First-principles data

[LDA] cubic Cu2Sn (Fm-3m) (remark: without LO-TO splitting): highest Γ-point phonon frequency = 207 cm-1
[GGA-PBEsol] tetragonal AgNi3Ru2 (P4/mmm), using the Fe2Ni3Ag cell parameters: nearest-neighbor distance averaged over all atoms = 2.497 angstrom, average nearest-neighbor distance at the 12-coordinate Ru site = 2.521 angstrom
[r2SCAN0+SOC] tetragonal Cd4HgSeTe4 (I-4), -1.2% uniaxial strain parallel to [110]: computed lowest direct band-gap energy E_dir = 1.771 eV, strain energy per atom = 0.531 meV/atom, uniaxial stress (tension positive) = -0.420 GPa
[r2SCAN+rVV10] orthorhombic germanium monosulfide, shear strain of +1.5% between the [010] and [100] directions: strain energy per atom = 0.368 meV/atom, τ = 0.362 GPa
[DD-r2SCANH] ZnCN2 (R-3m): computed energy gap = 4.1 eV; vs measured: ZnCN2 (I-42d): band gap = 4.32 eV (indirect gap)
[r2SCAN+D3(BJ)] HfSn2O6 (R-3), at 2 GPa: volume = 13 Å3/atom
[GGA-PBEsol] tetragonal AcHKP (P4/nmm) (remark: without LO-TO splitting): highest Γ-point phonon frequency = 956 cm-1
[PET-OMat-S (machine-learned potential)] hexagonal CdK2P2Zn (P-6m2): formation energy from the elements = -0.4 eV/atom
[r²SCAN] tetragonal Ga4InSb5 (I-4): computed lowest direct band-gap energy E_dir = 0.305 eV
[HSE06] tetragonal AlPtRuTi (I-4m2): near-Fermi-level density of states (DOS, window half-width ≈ 0.4 eV) = 0.208 states/eV per atom, maximum phonon frequency at Γ (simulation cell) = 398.9 cm-1
[LDA] cubic SnTi3 (Pm-3m): volume = 17 Å3/atom
[HSE06] cubic Lu2Se7Zr2 (Fd-3m): computed energy gap = 0.8 eV